Task: estimate the DFT (r2SCAN) result for anticotunnite dimagnesium silicide.
Answer: cell volume per atom 19.6 Å3/atom
In experiments on Mg2Si (Fm-3m), the volume is 21.34 Å³/atom (diffraction).